Relaxed structures from a DFT study of Rh on Hf's site in HfO2 (P21/c)

They can include metastable forms and reference structures, such as a clean host or a free molecule. Learned potentials proposed many of the starting structures, and made any amorphous part.

A periodic cell (Hf23O48Rh, charge -5), relaxed in r2SCAN with forces of up to 0.16 eV/Å left:
72
Lattice="5.9776 -5.1817 -5.2301 5.9776 5.1817 -5.2301 3.3847 0 10.4407" pbc="T T T"
O 8.389 0.79 -7.026
Hf 10.244 -0.219 -6.78
Hf 7.284 2.396 -6.318
O 9.01 -1.714 -6.099
O 10.797 1.196 -5.278
O 6.131 3.807 -5.279
O 6.255 -1.274 -5.146
O 11.315 -1.319 -5.083
O 8.092 -3.487 -4.696
O 8.022 1.714 -4.446
Hf 9.663 -2.441 -4.157
Hf 9.786 2.793 -4.154
Hf 12.009 0.217 -3.777
Hf 6.857 0.194 -3.736
O 8.606 -0.833 -3.462
Rh 7.505 -4.107 -2.936
O 5.297 1.285 -2.794
O 10.392 1.324 -2.721
O 4.941 -3.718 -2.575
O 5.797 -1.29 -2.543
O 10.885 -1.325 -2.493
O 5.633 3.704 -2.449
O 2.529 0.849 -1.928
O 7.586 0.824 -1.82
O 12.684 0.8 -1.815
Hf 4.225 -0.251 -1.592
Hf 9.333 -0.231 -1.551
Hf 14.472 -0.222 -1.535
Hf 6.428 -2.848 -1.098
Hf 6.415 2.37 -1.113
O 7.256 -4.705 -0.965
O 3.055 -1.761 -0.87
O 8.224 3.291 -0.87
O 8.151 -1.702 -0.777
O 4.871 1.226 -0.179
O 9.98 1.229 -0.133
O 10.475 -1.257 0.095
O 5.332 -1.239 0.062
O 7.171 1.731 0.811
O 12.278 1.722 0.767
O 7.067 -3.246 1.042
Hf 8.912 2.804 1.028
Hf 8.884 -2.375 1.066
Hf 6.015 0.186 1.497
Hf 11.129 0.222 1.507
O 12.813 -0.86 1.732
O 7.759 4.331 1.743
O 2.717 -1.005 1.806
O 7.8 -0.778 1.76
O 9.575 -3.889 2.391
O 4.589 1.331 2.439
O 9.535 1.359 2.468
O 5.057 -1.357 2.688
O 10.02 -1.358 2.673
O 10.072 3.854 2.65
O 6.794 0.862 3.421
Hf 3.156 -0.174 3.576
Hf 8.477 -0.238 3.685
Hf 10.687 -2.86 4.047
Hf 5.582 -2.807 4.089
Hf 5.574 2.362 4.094
O 7.294 -1.724 4.358
O 7.227 3.487 4.369
O 8.995 -3.817 4.902
O 9.103 1.205 5.081
O 4.008 1.272 5.052
O 4.522 -1.297 5.321
O 6.339 1.72 5.978
Hf 8.114 -2.483 6.295
Hf 8.082 2.859 6.277
Hf 5.172 0.187 6.65
O 6.886 -0.903 6.942

A periodic cell (Hf23O48Rh, charge -4, atomic moments summing to 1 μB), relaxed in r2SCAN with forces of up to 0.18 eV/Å left:
72
Lattice="5.9776 -5.1817 -5.2301 5.9776 5.1817 -5.2301 3.3847 0 10.4407" pbc="T T T"
O 8.415 0.771 -6.998
Hf 10.264 -0.21 -6.789
Hf 7.32 2.372 -6.328
Hf 7.344 -2.915 -6.2
O 9.056 -1.707 -6.034
O 10.873 1.212 -5.268
O 6.089 3.66 -5.255
O 6.235 -1.266 -5.104
O 11.405 -1.249 -5.096
O 8.043 1.755 -4.415
O 8.068 -3.247 -4.312
Hf 9.779 -2.334 -4.159
Hf 4.688 -2.441 -4.09
Hf 9.8 2.811 -4.141
Hf 6.88 0.203 -3.734
Hf 12.007 0.229 -3.673
O 8.655 -0.773 -3.437
O 5.332 1.264 -2.771
O 10.405 1.35 -2.699
O 5.076 -3.719 -2.55
O 5.86 -1.314 -2.511
O 10.909 -1.316 -2.492
O 5.637 3.692 -2.437
O 2.658 0.981 -1.96
O 7.612 0.854 -1.795
O 12.708 0.861 -1.793
O 7.603 -4.326 -1.565
Hf 4.23 -0.229 -1.564
Hf 9.328 -0.215 -1.521
Hf 14.525 -0.198 -1.482
Hf 6.418 -2.855 -1.113
Hf 6.424 2.367 -1.105
O 3.138 -1.821 -0.886
O 8.174 -1.73 -0.822
O 8.172 3.402 -0.842
O 9.96 1.249 -0.113
O 4.879 1.253 -0.131
O 10.47 -1.252 0.117
O 5.38 -1.247 0.099
Rh 1.172 0.135 0.534
O 7.176 1.742 0.826
O 12.228 1.757 0.841
O 7.148 -3.384 0.898
Hf 8.914 -2.395 1.081
Hf 8.91 2.819 1.069
Hf 6.009 0.207 1.522
Hf 11.108 0.205 1.541
O 2.762 -0.868 1.771
O 12.81 -0.861 1.768
O 7.755 -0.837 1.767
O 7.766 4.334 1.801
O 9.585 -3.902 2.443
O 4.462 1.347 2.482
O 9.533 1.347 2.484
O 10.007 -1.385 2.719
O 5.032 -1.348 2.713
O 10.113 3.836 2.661
O 6.776 0.883 3.392
Hf 3.249 -0.198 3.61
Hf 8.482 -0.257 3.701
Hf 5.581 -2.795 4.146
Hf 5.585 2.37 4.119
O 7.237 -1.655 4.424
O 7.209 3.515 4.412
O 8.819 -3.73 4.972
O 9.122 1.174 5.089
O 4.025 1.27 5.093
O 4.471 -1.249 5.304
O 6.344 1.695 5.959
Hf 8.028 2.813 6.321
Hf 5.16 0.212 6.709
O 6.884 -0.876 7.004

A periodic cell (Hf23O48Rh, charge -4, atomic moments summing to 1 μB), relaxed in r2SCAN with forces of up to 0.16 eV/Å left:
72
Lattice="5.9776 -5.1817 -5.2301 5.9776 5.1817 -5.2301 3.3847 0 10.4407" pbc="T T T"
O 8.376 0.803 -6.971
Hf 10.221 -0.21 -6.733
Hf 7.28 2.404 -6.271
Hf 7.324 -2.866 -6.22
O 8.997 -1.657 -5.991
O 10.864 1.201 -5.224
O 6.136 3.824 -5.238
O 11.371 -1.277 -5.055
O 6.249 -1.228 -5.112
O 8.34 -3.609 -4.618
O 8.03 1.723 -4.391
Hf 4.72 -2.426 -4.096
Hf 9.776 -2.366 -4.148
Hf 9.755 2.826 -4.098
Hf 4.704 2.875 -4.115
Hf 6.855 0.207 -3.686
Hf 11.985 0.238 -3.668
Rh 6.707 -4.009 -3.467
O 8.593 -0.878 -3.391
O 5.31 1.305 -2.747
O 10.387 1.342 -2.67
O 10.897 -1.319 -2.458
O 4.876 -3.675 -2.438
O 5.798 -1.226 -2.449
O 5.626 3.714 -2.388
O 2.532 0.9 -1.879
O 12.702 0.849 -1.78
O 7.623 0.865 -1.788
Hf 4.209 -0.22 -1.519
Hf 9.33 -0.224 -1.498
Hf 14.476 -0.231 -1.512
O 7.598 -4.383 -1.434
Hf 6.406 -2.813 -1.095
Hf 6.43 2.368 -1.087
O 3.043 -1.734 -0.793
O 8.157 -1.712 -0.778
O 8.177 3.382 -0.784
O 4.93 1.244 -0.128
O 9.969 1.25 -0.083
O 5.339 -1.251 0.134
O 10.466 -1.245 0.14
O 12.27 1.73 0.826
O 7.148 -3.378 0.938
O 7.184 1.726 0.859
Hf 8.906 -2.388 1.108
Hf 8.906 2.81 1.092
Hf 6.005 0.201 1.551
Hf 11.121 0.224 1.567
O 7.761 -0.829 1.804
O 12.815 -0.846 1.798
O 7.736 4.321 1.807
O 2.734 -0.935 1.901
O 9.576 -3.886 2.453
O 4.461 1.339 2.514
O 9.516 1.352 2.517
O 10.024 -1.368 2.738
O 10.078 3.846 2.68
O 5.066 -1.352 2.75
O 6.767 0.877 3.439
Hf 3.272 -0.237 3.667
Hf 8.485 -0.233 3.721
Hf 5.591 -2.803 4.166
Hf 5.58 2.371 4.158
O 7.285 -1.694 4.433
O 7.215 3.515 4.427
O 8.974 -3.829 4.928
O 9.1 1.228 5.124
O 4.038 1.279 5.125
O 4.484 -1.253 5.327
O 6.358 1.733 6.02
Hf 5.175 0.224 6.719
O 6.877 -0.87 7.032

A periodic cell (Hf23O48Rh, charge -4, atomic moments summing to 1 μB), relaxed in r2SCAN with forces of up to 0.18 eV/Å left:
72
Lattice="5.9776 -5.1817 -5.2301 5.9776 5.1817 -5.2301 3.3847 0 10.4407" pbc="T T T"
O 8.432 0.825 -7.027
Hf 10.257 -0.221 -6.785
Hf 7.312 -2.862 -6.379
Hf 7.28 2.406 -6.311
O 9.013 -1.703 -6.105
O 10.791 1.234 -5.282
O 6.128 3.814 -5.273
O 6.248 -1.272 -5.143
O 11.307 -1.306 -5.105
O 8.109 -3.454 -4.658
O 8.001 1.765 -4.389
Hf 9.709 -2.398 -4.193
Hf 9.761 2.828 -4.133
Hf 12.022 0.228 -3.792
Hf 6.857 0.185 -3.732
O 8.603 -0.853 -3.459
Rh 7.29 -4.333 -3.048
O 5.3 1.259 -2.792
O 10.383 1.329 -2.725
O 5.093 -3.767 -2.611
O 5.812 -1.324 -2.534
O 10.899 -1.316 -2.518
O 5.633 3.672 -2.451
O 2.535 0.845 -1.914
O 7.582 0.784 -1.799
O 12.686 0.812 -1.831
Hf 4.229 -0.262 -1.585
Hf 9.35 -0.227 -1.556
Hf 14.469 -0.222 -1.54
Hf 6.451 -2.855 -1.062
Hf 6.418 2.338 -1.123
O 7.233 -4.745 -0.925
O 8.242 3.26 -0.914
O 3.052 -1.753 -0.842
O 8.195 -1.776 -0.83
O 4.875 1.218 -0.17
O 9.989 1.231 -0.127
O 5.354 -1.259 0.067
O 10.478 -1.251 0.092
O 7.152 1.747 0.819
O 12.291 1.725 0.771
O 7.079 -3.235 1.028
Hf 8.906 2.79 1.034
Hf 8.897 -2.366 1.076
Hf 5.979 0.197 1.513
Hf 11.139 0.227 1.514
O 12.823 -0.857 1.738
O 7.783 -0.767 1.739
O 7.766 4.335 1.729
O 2.796 -0.8 1.773
O 9.586 -3.88 2.393
O 4.495 1.355 2.458
O 9.54 1.357 2.472
O 5.03 -1.355 2.706
O 10.017 -1.347 2.682
O 10.072 3.848 2.654
O 6.762 0.867 3.405
Hf 3.142 -0.177 3.659
Hf 8.465 -0.228 3.673
Hf 5.583 -2.811 4.092
Hf 5.562 2.373 4.095
O 7.289 -1.714 4.361
O 7.224 3.487 4.366
O 8.999 -3.815 4.895
O 9.111 1.203 5.076
O 3.991 1.271 5.055
O 4.489 -1.273 5.31
O 6.332 1.715 5.973
Hf 8.123 -2.473 6.28
Hf 8.078 2.849 6.272
Hf 5.175 0.186 6.663
O 6.888 -0.916 6.958

A periodic cell (Hf23O48Rh, charge -5), relaxed in r2SCAN with forces of up to 0.14 eV/Å left:
72
Lattice="5.9776 -5.1817 -5.2301 5.9776 5.1817 -5.2301 3.3847 0 10.4407" pbc="T T T"
O 8.448 0.853 -7.016
Hf 10.241 -0.227 -6.731
Hf 7.285 2.415 -6.288
Hf 7.322 -2.912 -6.204
O 8.95 -1.647 -5.971
O 10.796 1.244 -5.267
O 6.123 3.83 -5.265
O 11.31 -1.297 -5.075
O 6.225 -1.207 -5.149
O 8.016 1.739 -4.403
Hf 4.763 -2.446 -4.135
Hf 9.722 -2.396 -4.142
Hf 9.768 2.846 -4.1
Hf 12.055 0.267 -3.804
Hf 6.856 0.204 -3.709
Rh 6.958 -3.877 -3.527
O 8.606 -0.835 -3.421
O 5.311 1.298 -2.786
O 10.383 1.333 -2.714
O 5.101 -3.784 -2.547
O 5.778 -1.25 -2.489
O 10.9 -1.335 -2.492
O 5.622 3.701 -2.413
O 2.548 0.917 -1.967
O 7.603 0.817 -1.786
O 12.674 0.815 -1.832
Hf 4.205 -0.219 -1.551
Hf 14.451 -0.235 -1.554
Hf 9.359 -0.222 -1.54
Hf 6.463 -2.85 -1.111
Hf 6.441 2.361 -1.106
O 7.262 -4.71 -0.819
O 8.208 -1.77 -0.822
O 3.028 -1.704 -0.798
O 8.231 3.291 -0.846
O 4.97 1.235 -0.164
O 9.992 1.25 -0.113
O 5.338 -1.247 0.078
O 10.485 -1.235 0.117
O 2.513 1.367 0.463
O 12.298 1.72 0.783
O 7.18 1.761 0.853
Hf 8.929 2.8 1.048
O 7.077 -3.183 1.063
Hf 8.915 -2.365 1.113
Hf 5.999 0.195 1.522
Hf 11.144 0.231 1.535
O 7.814 -0.741 1.744
O 7.766 4.332 1.748
O 12.811 -0.873 1.793
O 2.668 -0.95 1.922
O 9.574 -3.896 2.419
O 4.458 1.319 2.491
O 9.556 1.354 2.491
O 5.081 -1.367 2.667
O 10.032 -1.369 2.723
O 10.082 3.845 2.655
O 6.766 0.876 3.41
Hf 8.486 -0.223 3.685
Hf 3.009 -0.121 3.653
Hf 5.586 -2.79 4.098
Hf 5.559 2.361 4.111
O 7.291 -1.699 4.378
O 7.209 3.499 4.392
O 8.924 -3.837 4.874
O 9.104 1.237 5.084
O 3.987 1.304 5.086
O 4.482 -1.237 5.285
O 6.351 1.714 5.963
Hf 8.082 2.865 6.289
Hf 5.17 0.215 6.671
O 6.873 -0.905 6.994

A periodic cell (Hf47O96Rh, charge -5), relaxed in r2SCAN with forces of up to 0.12 eV/Å left:
144
Lattice="-4.249 10.3634 -5.2171 -4.249 -10.3634 -5.2171 -6.8419 0 10.4537" pbc="T T T"
Rh -6.975 1.071 -8.116
O -8.831 -1.484 -7.647
O -6.862 -4.351 -7.031
Hf -10.175 -0.196 -6.758
Hf -8.022 -2.807 -6.322
Hf -8.033 2.361 -6.279
O -6.232 -1.885 -6.058
O -7.247 0.488 -6.132
O -6.323 3.506 -5.949
O -4.62 -8.985 -5.495
O -4.474 -3.952 -5.331
O -4.489 1.274 -5.325
O -4.495 6.39 -5.335
O -9.677 1.248 -5.221
O -9.123 -1.293 -5.07
O -7.294 -3.466 -4.384
O -7.295 6.928 -4.399
Hf -5.557 -2.375 -4.151
Hf -5.494 -7.642 -4.108
Hf -10.673 -2.373 -4.14
O -7.406 1.961 -4.134
Hf -5.586 2.809 -4.103
Hf -5.52 8.043 -4.127
Hf -8.416 0.252 -3.762
Hf -8.436 -4.985 -3.697
Hf -3.354 -4.976 -3.699
Hf -3.358 0.199 -3.703
Hf -8.449 5.412 -3.693
Hf -3.348 5.385 -3.714
O -6.715 -0.844 -3.452
O -6.746 -6.076 -3.416
O -11.84 -0.874 -3.429
O -6.703 4.401 -3.414
O -10.027 -3.861 -2.735
O -4.919 -3.828 -2.729
O -10.037 1.338 -2.683
O -4.933 1.312 -2.725
O -4.904 6.45 -2.748
O -5.277 -8.876 -2.534
O -4.422 -6.43 -2.503
O -9.542 -1.342 -2.493
O -4.446 -1.331 -2.473
O -9.54 3.849 -2.476
O -4.443 3.809 -2.487
O -12.811 0.856 -1.861
O -7.724 -4.33 -1.801
O -2.597 -4.291 -1.803
O -7.755 0.801 -1.761
O -2.623 0.863 -1.819
O -7.723 6.039 -1.779
Hf -5.993 -5.416 -1.538
Hf -11.107 -0.229 -1.52
Hf -6.011 -0.218 -1.522
Hf -5.989 4.968 -1.529
Hf -8.901 -2.818 -1.094
Hf -3.774 -2.799 -1.077
Hf -8.911 2.348 -1.074
Hf -3.758 2.358 -1.079
Hf -8.877 7.553 -1.067
O -7.186 -6.908 -0.803
O -12.26 -1.759 -0.835
O -7.167 -1.758 -0.826
O -2.153 -1.651 -0.787
O -7.172 3.435 -0.831
O -2.1 3.493 -0.796
O -7.19 8.636 -0.79
O -10.423 -3.975 -0.134
O -5.354 -3.911 -0.123
O -10.459 1.222 -0.1
O -5.36 1.254 -0.127
O -10.463 6.426 -0.101
O -5.344 6.425 -0.125
O -9.977 -6.458 0.124
O -4.917 -6.385 0.127
O -9.952 -1.282 0.112
O -4.892 -1.245 0.127
O -9.974 3.901 0.144
O -4.877 3.922 0.117
O -13.225 1.711 0.587
O -8.163 -8.615 0.819
O -8.148 -3.464 0.809
O -8.138 1.703 0.806
O -3.065 1.728 0.811
O -8.155 6.88 0.819
Hf -6.417 -7.567 1.101
Hf -11.537 -2.377 1.106
Hf -6.423 -2.39 1.084
Hf -11.656 2.729 1.133
Hf -6.436 2.793 1.073
Hf -9.325 -4.97 1.538
Hf -9.324 0.184 1.55
Hf -4.198 0.213 1.537
Hf -9.353 5.374 1.543
O -7.607 -6.042 1.808
O -12.615 -1.004 1.835
O -7.574 -0.876 1.797
O -2.515 -0.854 1.796
O -7.612 4.295 1.793
O -12.695 4.364 1.799
O -10.897 -3.867 2.506
O -5.772 -3.854 2.493
O -10.748 1.34 2.507
O -5.793 1.333 2.476
O -10.893 6.534 2.512
O -10.42 -6.517 2.712
O -5.291 -1.363 2.723
O -5.303 3.833 2.725
O -10.376 9.04 2.687
O -10.299 -1.345 2.751
O -10.415 3.86 2.788
O -8.579 -4.299 3.422
O -8.519 0.865 3.437
O -8.583 6.023 3.413
O -3.552 0.793 3.462
Hf -12.185 -0.161 3.621
Hf -11.986 -5.423 3.72
Hf -6.872 -5.418 3.721
Hf -6.845 -0.232 3.692
Hf -11.983 4.947 3.728
Hf -6.875 4.954 3.69
Hf -9.784 -8.035 4.108
Hf -9.779 -2.781 4.145
Hf -9.768 2.341 4.143
Hf -4.629 2.357 4.129
Hf -9.78 7.585 4.161
O -8.034 -6.896 4.382
O -8.02 -1.73 4.423
O -8.033 3.443 4.417
O -6.198 1.242 5.087
O -10.925 8.978 5.197
O -10.82 -6.434 5.335
O -5.719 -1.27 5.324
O -10.8 -1.297 5.414
O -10.815 3.903 5.366
O -9.009 -3.45 6.042
O -8.995 1.686 6.026
O -8.999 6.845 6.002
Hf -7.302 -2.369 6.318
Hf -7.294 2.795 6.301
Hf -5.061 0.206 6.723
O -8.467 -0.879 7.05
O -8.479 4.271 7.038
O -6.627 1.312 7.661
Hf -7.699 -0.218 8.967

A periodic cell (Hf47O96Rh, charge -4, atomic moments summing to 1 μB), relaxed in r2SCAN:
144
Lattice="-4.249 10.3634 -5.2171 -4.249 -10.3634 -5.2171 -6.8419 0 10.4537" pbc="T T T"
O -8.852 -1.5 -7.648
O -6.853 -4.303 -7.066
Hf -10.198 -0.199 -6.788
O -6.883 0.863 -6.799
Hf -8.051 -2.83 -6.329
Hf -8.063 2.327 -6.33
O -6.326 -1.769 -6.034
O -6.319 3.468 -6.025
O -4.805 -8.874 -5.489
O -4.494 -3.916 -5.347
O -9.615 1.232 -5.258
O -4.473 1.248 -5.323
O -4.493 6.338 -5.335
O -9.11 -1.262 -5.078
O -7.298 -3.476 -4.403
O -7.321 6.889 -4.402
O -7.342 1.777 -4.332
Hf -5.576 -2.375 -4.151
Hf -5.547 -7.599 -4.088
Hf -10.676 -2.366 -4.144
Hf -5.587 2.778 -4.142
Hf -5.599 7.993 -4.101
Hf -8.456 -4.975 -3.691
Hf -3.351 -4.957 -3.705
Hf -8.473 0.219 -3.687
Hf -3.35 0.2 -3.695
Hf -8.477 5.385 -3.693
Hf -3.353 5.377 -3.721
O -6.758 -6.052 -3.387
O -11.842 -0.877 -3.423
O -6.75 -0.868 -3.427
O -6.758 4.31 -3.419
O -4.938 6.417 -2.754
O -10.031 -3.855 -2.731
O -4.928 -3.842 -2.737
O -10.017 1.336 -2.696
O -4.949 1.303 -2.738
O -5.158 -8.887 -2.548
O -4.387 -6.463 -2.489
O -9.547 -1.34 -2.483
O -4.455 -1.344 -2.499
O -9.555 3.838 -2.484
O -4.457 3.803 -2.501
O -12.699 0.977 -1.932
O -7.728 -4.32 -1.793
O -2.602 -4.286 -1.799
O -7.736 0.836 -1.769
O -2.634 0.881 -1.831
O -7.73 6.033 -1.793
Hf -5.996 -5.409 -1.53
Hf -11.133 -0.224 -1.519
Hf -6.011 -0.226 -1.528
Hf -6.002 4.947 -1.539
Hf -8.913 -2.823 -1.082
Hf -3.782 -2.797 -1.081
Hf -8.91 2.356 -1.069
Hf -3.766 2.364 -1.081
Hf -8.886 7.558 -1.076
O -12.216 -1.814 -0.871
O -7.186 -6.9 -0.8
O -7.188 -1.748 -0.817
O -2.19 -1.639 -0.763
O -7.186 3.433 -0.821
O -2.165 3.562 -0.77
O -7.194 8.641 -0.792
O -10.438 -3.982 -0.12
O -5.371 -3.929 -0.119
O -10.47 1.243 -0.09
O -5.373 1.252 -0.132
O -10.466 6.436 -0.107
O -5.36 6.431 -0.132
O -9.977 -6.47 0.135
O -4.895 -6.434 0.125
O -9.96 -1.273 0.123
O -4.909 -1.254 0.118
O -9.94 3.934 0.119
O -4.901 3.935 0.118
Rh -14.225 0.137 0.566
O -8.135 -8.647 0.762
O -13.253 -3.499 0.786
O -8.165 -3.473 0.819
O -8.162 1.712 0.817
O -3.104 1.754 0.831
O -8.151 6.892 0.815
O -13.28 1.941 0.927
Hf -6.433 -7.571 1.092
Hf -11.54 -2.385 1.097
Hf -6.449 -2.388 1.082
Hf -11.56 2.827 1.103
Hf -6.443 2.794 1.074
Hf -9.343 -4.994 1.549
Hf -9.355 0.194 1.549
Hf -4.227 0.218 1.522
Hf -9.33 5.392 1.536
O -7.612 -6.056 1.809
O -12.597 -0.9 1.793
O -7.604 -0.87 1.795
O -2.548 -0.866 1.804
O -7.606 4.298 1.795
O -12.671 4.414 1.795
O -10.901 -3.865 2.501
O -5.784 -3.853 2.489
O -10.884 1.339 2.519
O -5.809 1.33 2.479
O -10.88 6.535 2.505
O -10.437 -6.542 2.737
O -10.313 -1.358 2.735
O -5.314 -1.356 2.72
O -5.303 3.834 2.727
O -10.347 9.031 2.678
O -10.405 3.848 2.754
O -8.586 -4.309 3.426
O -3.531 0.822 3.427
O -8.569 0.865 3.418
O -8.584 5.992 3.417
Hf -12.115 -0.208 3.631
Hf -11.988 -5.432 3.72
Hf -6.872 -5.407 3.708
Hf -6.863 -0.225 3.689
Hf -11.99 4.948 3.718
Hf -6.873 4.933 3.701
Hf -9.774 -2.792 4.143
Hf -4.634 2.353 4.123
Hf -9.759 7.556 4.127
Hf -9.774 2.344 4.156
Hf -9.749 -8.098 4.255
O -8.012 -6.889 4.415
O -8.035 -1.716 4.426
O -8.035 3.436 4.427
O -6.205 1.243 5.09
O -10.99 8.82 5.197
O -5.724 -1.262 5.313
O -10.86 -6.395 5.355
O -10.854 -1.274 5.354
O -10.825 3.868 5.356
O -9.021 -3.434 6.039
O -8.988 1.674 6.023
Hf -7.294 -2.357 6.32
Hf -7.284 2.781 6.332
Hf -5.064 0.221 6.736
O -8.492 4.26 7.042
O -8.469 -0.89 7.066
O -6.624 1.283 7.68
Hf -7.673 -0.198 8.983

A periodic cell (Hf23O48Rh, charge -5), relaxed in r2SCAN with forces of up to 0.19 eV/Å left:
72
Lattice="5.9776 -5.1817 -5.2301 5.9776 5.1817 -5.2301 3.3847 0 10.4407" pbc="T T T"
O 8.443 0.855 -7.023
Hf 10.238 -0.221 -6.746
Hf 7.28 2.418 -6.303
Hf 7.312 -2.916 -6.171
O 8.952 -1.642 -5.975
O 10.814 1.235 -5.278
O 6.127 3.842 -5.282
O 6.217 -1.19 -5.164
O 11.324 -1.288 -5.085
O 8.015 1.745 -4.415
Hf 4.767 -2.451 -4.154
Hf 9.724 -2.384 -4.153
Hf 9.759 2.85 -4.118
Hf 12.015 0.264 -3.777
Hf 6.852 0.21 -3.72
Rh 6.958 -3.827 -3.541
O 8.61 -0.821 -3.431
O 5.309 1.309 -2.798
O 10.374 1.345 -2.721
O 5.092 -3.771 -2.559
O 10.895 -1.325 -2.498
O 5.784 -1.235 -2.494
O 5.625 3.711 -2.422
O 2.54 0.913 -1.963
O 7.601 0.828 -1.798
O 12.651 0.814 -1.837
Hf 4.204 -0.217 -1.56
Hf 14.449 -0.225 -1.574
Hf 9.347 -0.216 -1.543
Hf 6.469 -2.841 -1.13
Hf 6.437 2.367 -1.118
O 7.36 -4.658 -1.002
O 8.206 -1.756 -0.827
O 3.028 -1.706 -0.81
O 8.23 3.287 -0.848
O 4.972 1.236 -0.177
O 9.984 1.253 -0.117
O 5.338 -1.249 0.077
O 10.483 -1.232 0.11
O 2.524 1.37 0.467
O 12.285 1.725 0.78
O 7.179 1.757 0.845
O 7.094 -3.236 1.017
Hf 8.918 2.801 1.047
Hf 8.919 -2.373 1.103
Hf 5.998 0.2 1.51
Hf 11.136 0.229 1.531
O 7.795 -0.764 1.739
O 7.746 4.336 1.733
O 12.81 -0.866 1.783
O 2.686 -0.943 1.914
O 9.574 -3.903 2.395
O 4.462 1.327 2.482
O 9.547 1.352 2.483
O 10.077 3.842 2.636
O 5.072 -1.357 2.677
O 10.023 -1.368 2.712
O 6.767 0.884 3.398
Hf 3.117 -0.176 3.664
Hf 8.483 -0.224 3.674
Hf 5.587 -2.791 4.102
Hf 5.567 2.369 4.104
O 7.273 -1.684 4.374
O 7.21 3.509 4.383
O 8.867 -3.819 4.814
O 9.103 1.248 5.073
O 4.013 1.308 5.077
O 4.469 -1.229 5.272
O 6.363 1.722 5.957
Hf 8.087 2.879 6.279
Hf 5.181 0.226 6.669
O 6.876 -0.9 6.987

A periodic cell (Hf23O48Rh, charge -5), relaxed in r2SCAN with forces of up to 0.18 eV/Å left:
72
Lattice="5.9776 -5.1817 -5.2301 5.9776 5.1817 -5.2301 3.3847 0 10.4407" pbc="T T T"
Rh 12.79 -0.056 -7.583
O 8.388 0.824 -7.013
Hf 10.257 -0.164 -6.774
Hf 7.338 -2.874 -6.275
Hf 7.29 2.414 -6.304
O 9.018 -1.685 -6.061
O 6.107 3.816 -5.278
O 10.772 1.221 -5.228
O 6.234 -1.245 -5.142
O 11.318 -1.335 -5.036
O 8.058 -3.421 -4.547
O 8.007 1.767 -4.415
Hf 9.662 -2.42 -4.169
Hf 9.767 2.836 -4.149
Hf 6.849 0.219 -3.727
Hf 11.956 0.2 -3.738
O 8.589 -0.841 -3.42
O 5.268 1.225 -2.824
O 10.39 1.36 -2.702
O 4.863 -3.577 -2.563
O 5.873 -1.316 -2.537
O 10.865 -1.308 -2.464
O 5.525 3.575 -2.487
O 8.065 -3.729 -1.94
O 2.546 0.857 -1.873
O 12.706 0.871 -1.857
O 7.602 0.911 -1.842
Hf 4.269 -0.244 -1.576
Hf 9.301 -0.208 -1.521
Hf 14.471 -0.195 -1.529
Hf 6.428 -2.915 -1.155
Hf 6.496 2.461 -1.075
O 3.051 -1.735 -0.85
O 8.366 3.278 -0.805
O 8.099 -1.566 -0.707
O 4.915 1.231 -0.176
O 9.993 1.213 -0.099
O 5.36 -1.276 0.078
O 10.473 -1.279 0.119
O 7.185 -3.481 0.778
O 7.211 1.719 0.824
O 12.26 1.729 0.766
Hf 8.903 -2.378 1.053
Hf 8.941 2.806 1.089
Hf 6.013 0.2 1.481
Hf 11.131 0.209 1.532
O 12.821 -0.836 1.725
O 7.728 -0.887 1.813
O 2.787 -0.836 1.758
O 7.734 4.31 1.764
O 9.573 -3.895 2.419
O 4.557 1.347 2.432
O 9.524 1.342 2.486
O 10.017 -1.36 2.692
O 5.036 -1.333 2.712
O 10.078 3.857 2.667
O 6.791 0.881 3.398
Hf 3.281 -0.194 3.601
Hf 8.478 -0.25 3.686
Hf 5.559 -2.799 4.12
Hf 5.564 2.363 4.089
O 7.256 -1.69 4.386
O 7.197 3.512 4.362
O 8.967 -3.811 4.929
O 9.105 1.219 5.071
O 4.04 1.263 5.09
O 4.55 -1.261 5.338
O 6.336 1.712 5.97
Hf 8.04 2.822 6.23
Hf 8.079 -2.44 6.273
Hf 5.177 0.206 6.699
O 6.89 -0.885 6.979

A periodic cell (Hf23O48Rh, charge -4, net moment 1 μB), relaxed in HSE06 with forces of up to 0.13 eV/Å left:
72
Lattice="5.9776 -5.1817 -5.2301 5.9776 5.1817 -5.2301 3.3847 0 10.4407" pbc="T T T"
O 8.415 0.77 -7.001
Hf 10.261 -0.21 -6.789
Hf 7.328 2.372 -6.33
Hf 7.345 -2.913 -6.201
O 9.056 -1.706 -6.033
O 10.875 1.209 -5.267
O 6.089 3.663 -5.262
O 6.234 -1.269 -5.106
O 11.403 -1.251 -5.098
O 8.043 1.754 -4.417
O 8.058 -3.253 -4.313
Hf 9.773 -2.339 -4.164
Hf 4.689 -2.439 -4.088
Hf 9.799 2.81 -4.141
Hf 6.881 0.199 -3.736
Hf 12.009 0.226 -3.672
O 8.659 -0.777 -3.435
O 5.336 1.264 -2.77
O 10.408 1.35 -2.699
O 5.083 -3.72 -2.55
O 5.859 -1.315 -2.51
O 10.903 -1.319 -2.493
O 5.638 3.694 -2.441
O 2.661 0.988 -1.962
O 7.612 0.856 -1.8
O 12.708 0.863 -1.795
O 7.6 -4.328 -1.566
Hf 4.231 -0.229 -1.566
Hf 9.325 -0.21 -1.521
Hf 14.525 -0.196 -1.486
Hf 6.419 -2.853 -1.109
Hf 6.424 2.366 -1.106
O 3.136 -1.816 -0.883
O 8.175 -1.729 -0.821
O 8.17 3.404 -0.838
O 4.881 1.25 -0.13
O 9.964 1.25 -0.112
O 10.466 -1.254 0.113
O 5.376 -1.245 0.099
Rh 1.157 0.135 0.534
O 7.177 1.738 0.822
O 12.228 1.758 0.842
O 7.148 -3.385 0.897
Hf 8.913 -2.396 1.083
Hf 8.908 2.818 1.069
Hf 6.01 0.205 1.526
Hf 11.109 0.203 1.54
O 2.761 -0.873 1.78
O 12.812 -0.862 1.769
O 7.757 -0.839 1.77
O 7.766 4.33 1.803
O 9.588 -3.903 2.446
O 4.462 1.349 2.484
O 9.537 1.347 2.487
O 10.006 -1.384 2.715
O 5.031 -1.349 2.711
O 10.11 3.834 2.662
O 6.781 0.888 3.387
Hf 3.248 -0.197 3.613
Hf 8.483 -0.258 3.705
Hf 5.583 -2.791 4.146
Hf 5.591 2.369 4.12
O 7.232 -1.648 4.432
O 7.208 3.525 4.418
O 8.815 -3.72 4.956
O 9.131 1.178 5.09
O 4.027 1.273 5.098
O 4.466 -1.248 5.304
O 6.346 1.69 5.956
Hf 8.025 2.809 6.322
Hf 5.164 0.21 6.71
O 6.883 -0.879 7.009
